- MgInAlO4 [R3m, rhombohedral], at 4.5 GPa: PBE lattice constant a 3.286 Å, cell length c 25.17 Å, calculated density 4.869 g/cc, average nearest-neighbor distance 1.943 Å, shortest Al nearest-neighbour distance 1.857 Å, largest Al–ligand distance in the first coordination shell 1.898 Å
- Ba2BiTaO6 [Pmm2, orthorhombic]: GLLB-SC (remark: doubtful) electron effective mass 1.62 m₀
- CuPt-ordered Ga2PAs [R3m, rhombohedral]: GW (G₀W₀@PBE) calculated minimum vertical band gap 1.530 eV; vs observed: GaP0.5As0.5 (alloy, F-43m): smallest direct gap = 2.04 eV (polycrystal, 1e+17 carriers per cm³, 300 K, electroreflectance)
- Ga3AlN4 [P3m1, trigonal]: r2SCAN hole effective mass m_h* harmonically averaged over directions 0.579 m₀
- SnGe5N8 [R-3m, rhombohedral], -2.4% biaxial strain in the (11-20) plane, other dimensions held: r2SCAN (remark: doubtful) hole effective mass m_h* harmonically averaged over directions 1.077 m₀
- Be2Cd4Se3Te3 [P3m1, trigonal]: HSE06@PBE calculated bandgap energy 1.09 eV
- MnCo2Ga [Fm-3m, cubic], on the lattice of MnCo2Sb: r2SCAN magnetic moment 1.45 Bohr magnetons per atom; vs observed: unstrained MnCo2Ga (cubic Heusler, Fm-3m): saturation moment per atom = 1.01 μB
- pentlandite Co9S8, +1% biaxial strain in the (001) plane: PBEsol DOS near E_F (about ±0.4 eV) 0.413 states/eV per atom, energy difference ΔE with respect to the unstrained lattice 2.179 meV per atom, mean in-plane stress σ_∥ (positive = tensile) 2.763 GPa
- simple cubic Sb: PBE DOS near E_F (about ±0.2 eV) 0.500 states/eV per atom, average electron speed at the Fermi level 15.60 10⁵ m/s
- La2WS6 [R-3, rhombohedral], at 1.5 GPa: PET-OMAD-S (machine-learned potential) average volume per atom 21.5 A^3/atom
- Pt2PdTiSi4 [Pm]: PBE DOS near E_F (about ±0.2 eV) 0.582 states/eV per atom
- Hg2SSe [P3m1, trigonal], -1.2% biaxial strain in the (0001) plane: LAK energy difference ΔE with respect to the unstrained lattice 2.222 meV per atom, mean in-plane stress σ_∥ (positive = tensile) -0.972 GPa
- Ti2Fe4SnC [P4/mmm], -1.2% biaxial strain in the (100) plane: r2SCAN electronic density of states at the Fermi level N(E_F) 0.049 states/eV per atom, energy difference ΔE with respect to the unstrained lattice 4.272 meV per atom, mean in-plane stress σ_∥ (positive = tensile) -4.952 GPa
- InAlO3 [Cm, monoclinic], +1.6% biaxial strain in the (010) plane, other dimensions held: PET-OMAD-S (machine-learned potential) energy difference ΔE with respect to the unstrained lattice 6.139 meV per atom, mean in-plane stress σ_∥ (positive = tensile) 5.309 GPa
- Ag6CSe [P-6m2, hexagonal]: LAK DOS near E_F (about ±0.2 eV) 0.228 states/eV per atom
- Ge3Si3N8 [Imm2, orthorhombic]: HSE06@PBE calculated minimum vertical band gap 3.263 eV
- Bi8Se3P [P3m1]: r2SCAN+D3(BJ) calculated density 9.022 g/cc, average nearest-neighbor distance 3.002 Å, lattice constant a 4.147 Å, cell length c 23.97 Å, mean P-site bond distance (CN = 6) 2.919 Å
- Mn3Co2Pt5 [P2/m], +3.38% shear strain between [001] and [010]: PBE DOS near E_F (about ±0.2 eV) 0.825 states/eV per atom, spin polarisation of the electronic states near the Fermi level -18.08 %, largest atomic spin magnetic moment 3.630 Bohr magnetons, energy difference ΔE with respect to the unstrained lattice 3.898 meV per atom, τ_shear 2.589 GPa
- fcc Pd: PBEsol average volume per atom 14.5 A^3/atom; vs observed: volume = 14.75 Å³/atom (diffraction)
- MoNbCN [Pm, monoclinic]: r2SCAN mean Mo-site bond distance (CN = 4) 2.190 Å
- WMoN2 [Pmm2, orthorhombic], +1.5% uniaxial strain along [010]: r2SCAN lattice constant a 2.849 Å, b 2.916 Å, cell length c 4.942 Å, calculated density 12.45 g/cc, average nearest-neighbor distance 2.179 Å, shortest W nearest-neighbour distance 2.159 Å
- PtCu6 [R-3m, rhombohedral]: EAM (force field) bulk elastic modulus 138 GPa
- marcasite-type RuSb2, +2% biaxial strain in the (001) plane: PBEsol (remark: doubtful: the gap is so narrow that the bands may be crossed or inverted) calculated minimum vertical band gap 0.491 eV; vs observed: unstrained RuSb2 (orthorhombic marcasite-type, Pnnm): smallest direct gap = 0.79 eV (single crystal, along c, infrared reflectivity)
- Ir2GeSi [Pmn21]: PBEsol DOS near E_F (about ±0.2 eV) 0.469 states/eV per atom